Simulation summary

| formula | space group | system | method | remark | result | experimental value |
|---|---|---|---|---|---|---|
| YSrB2O6 | R-3, No. 148 | - | PBEsol | without LO-TO splitting | maximum zone-center phonon frequency (no LO-TO splitting) 1231 cm-1 | - |
| La<sub>6</sub>As<sub>3</sub>P | Cm | - | PBEsol | without LO-TO splitting | maximum zone-center phonon frequency (no LO-TO splitting) 252 cm-1 | - |
| PbSi<sub>4</sub>C<sub>2</sub>Ge<sub>3</sub> | Imm2 | - | HSE06 | without LO-TO splitting | maximum zone-center phonon frequency (no LO-TO splitting) 869 cm-1 | - |
| BaMnGe | P4/nmm | at a pressure of 4 GPa | WC | - | density of electronic states g(E) within roughly 0.2 eV on either side of the Fermi level 0.874 states/eV per atom; DOS spin polarization near E<sub>F</sub> -30.24 %; highest spin magnetic moment among all atomic sites 2.214 μ_B | BaMnGe (P4/nmm) at ambient pressure: ordered moment = 3.7 μB (for Mn, by neutron diffraction) |